Simulation summary

LaCu3Fe4O12 (space group Im-3, #204)
functional: r2SCAN
maximum on-site magnetic moment: 3.37 μ_B
volume magnetization μ_0M: 0.82 T
modulus of the electron spin polarization P(E_F): 93 %
experiment: ordered moment 4 μB (for Fe, 50 K, neutron powder diffraction)

KCuCoS2 (space group Cccm)
functional: PBE
maximum on-site magnetic moment: 1.94 μ_B
volume magnetization μ_0M: 0.00 T
modulus of the electron spin polarization P(E_F): 0.0 %
energy gain of the FM state over the most stable alternative spin configuration: -21 meV per magnetic atom

YFe2B2 (space group I4/mmm, #139)
functional: r2SCAN
remark: the magnetic order is undecided
maximum on-site magnetic moment: 1.71 μ_B
volume magnetization μ_0M: 0.58 T
modulus of the electron spin polarization P(E_F): 5 %
energy gain of the FM state over the most stable alternative spin configuration: 0.0 meV per magnetic atom

Rb3NiPd2F9 (space group P-3m1, #164)
functional: PBE+U
maximum on-site magnetic moment: 1.72 μ_B
volume magnetization μ_0M: 0.00 T
energy gain of the FM state over the most stable alternative spin configuration: -119 meV per magnetic atom

Fe3V3O10 (space group P-1)
functional: r2SCAN+U
maximum on-site magnetic moment: 3.94 μ_B
volume magnetization μ_0M: 0.07 T
energy gain of the FM state over the most stable alternative spin configuration: -106 meV per magnetic atom

TlTi2F7 (space group I4/mmm, #139)
functional: r2SCAN
maximum on-site magnetic moment: 0.64 μ_B
volume magnetization μ_0M: 0.00 T
energy gain of the FM state over the most stable alternative spin configuration: -20 meV per magnetic atom

Sr2NiRhO6 (space group I4/m, #87)
functional: r2SCAN
maximum on-site magnetic moment: 1.65 μ_B
volume magnetization μ_0M: 0.00 T
energy gain of the FM state over the most stable alternative spin configuration: -11 meV per magnetic atom

K2Fe6O11 (space group P1, #1)
functional: r2SCAN
maximum on-site magnetic moment: 3.61 μ_B
volume magnetization μ_0M: 0.03 T
modulus of the electron spin polarization P(E_F): 13 %
energy gain of the FM state over the most stable alternative spin configuration: -334 meV per magnetic atom

FeV2SbO8 (space group P1)
functional: r2SCAN+U
remark: the magnetic order is undecided
maximum on-site magnetic moment: 3.96 μ_B
volume magnetization μ_0M: 0.28 T
energy gain of the FM state over the most stable alternative spin configuration: -7 meV per magnetic atom

ScMgB (space group P-3m1, #164)
functional: r2SCAN
maximum on-site magnetic moment: 0.07 μ_B
volume magnetization μ_0M: 0.03 T
modulus of the electron spin polarization P(E_F): 2 %
energy gain of the FM state over the most stable alternative spin configuration: 0.5 meV per magnetic atom

Rb2AgFeF6 (space group Fm-3m)
functional: r2SCAN
maximum on-site magnetic moment: 3.99 μ_B
volume magnetization μ_0M: 0.00 T
energy gain of the FM state over the most stable alternative spin configuration: -9 meV per magnetic atom

Cr2TaO6 (space group P2_1, #4)
functional: r2SCAN+U+rVV10
maximum on-site magnetic moment: 2.15 μ_B
volume magnetization μ_0M: 0.63 T
energy gain of the FM state over the most stable alternative spin configuration: 4 meV per magnetic atom

CrNbCl6 (space group C2/m, #12)
functional: r2SCAN+U+rVV10
remark: the magnetic order is undecided
maximum on-site magnetic moment: 3.36 μ_B
volume magnetization μ_0M: 0.17 T
energy gain of the FM state over the most stable alternative spin configuration: -0.1 meV per magnetic atom

CoScF6 (space group P-1, #2)
functional: r2SCAN+U
maximum on-site magnetic moment: 3.18 μ_B
volume magnetization μ_0M: 0.00 T
energy gain of the FM state over the most stable alternative spin configuration: -3 meV per magnetic atom

BaFe2O4 (space group C2, #5)
functional: r2SCAN+rVV10
maximum on-site magnetic moment: 3.47 μ_B
volume magnetization μ_0M: 0.00 T
energy gain of the FM state over the most stable alternative spin configuration: -459 meV per magnetic atom
experiment: BaFe2O4 (Cmc21): ordered moment 4.58 μB (for Fe)

EuYIF4 (space group P4/nmm, #129)
functional: r2SCAN
remark: the magnetic order is undecided
maximum on-site magnetic moment: 6.76 μ_B
volume magnetization μ_0M: 0.58 T
energy gain of the FM state over the most stable alternative spin configuration: 0.0 meV per magnetic atom

Sr3LaMn2O8 (space group Amm2, #38)
functional: r2SCAN+U
remark: the magnetic order is undecided
maximum on-site magnetic moment: 3.09 μ_B
volume magnetization μ_0M: 0.44 T
modulus of the electron spin polarization P(E_F): 100 %
energy gain of the FM state over the most stable alternative spin configuration: 1 meV per magnetic atom

KCrZr2O6 (space group P2/m, #10)
functional: r2SCAN+U
remark: the magnetic order is undecided
maximum on-site magnetic moment: 2.46 μ_B
volume magnetization μ_0M: 0.22 T
energy gain of the FM state over the most stable alternative spin configuration: 0.0 meV per magnetic atom

CsNiSb (space group Pnma, #62)
functional: r2SCAN
maximum on-site magnetic moment: 0.44 μ_B
volume magnetization μ_0M: 0.00 T
modulus of the electron spin polarization P(E_F): 0.0 %
energy gain of the FM state over the most stable alternative spin configuration: -2 meV per magnetic atom

Cs3HgMn2Br9 (space group R3m, #160)
functional: r2SCAN+U+rVV10
maximum on-site magnetic moment: 4.55 μ_B
volume magnetization μ_0M: 0.00 T
energy gain of the FM state over the most stable alternative spin configuration: -14 meV per magnetic atom

GdRh2Zn (space group Fm-3m, #225)
functional: r2SCAN
maximum on-site magnetic moment: 7.02 μ_B
volume magnetization μ_0M: 1.25 T
modulus of the electron spin polarization P(E_F): 6 %
energy gain of the FM state over the most stable alternative spin configuration: 5 meV per magnetic atom

NaCa2Ir3O9 (space group Cmcm, #63)
functional: r2SCAN
remark: the magnetic order is undecided
maximum on-site magnetic moment: 0.55 μ_B
volume magnetization μ_0M: 0.27 T
modulus of the electron spin polarization P(E_F): 27 %

Tl3MoCl5 (space group P2_1/m, #11)
functional: r2SCAN+U+rVV10
maximum on-site magnetic moment: 2.65 μ_B
volume magnetization μ_0M: 0.00 T
energy gain of the FM state over the most stable alternative spin configuration: -106 meV per magnetic atom

Rb2PuCl6 (space group P6_3mc, #186)
functional: r2SCAN+rVV10
remark: the magnetic order is undecided
maximum on-site magnetic moment: 3.85 μ_B
volume magnetization μ_0M: 0.17 T
energy gain of the FM state over the most stable alternative spin configuration: 0.0 meV per magnetic atom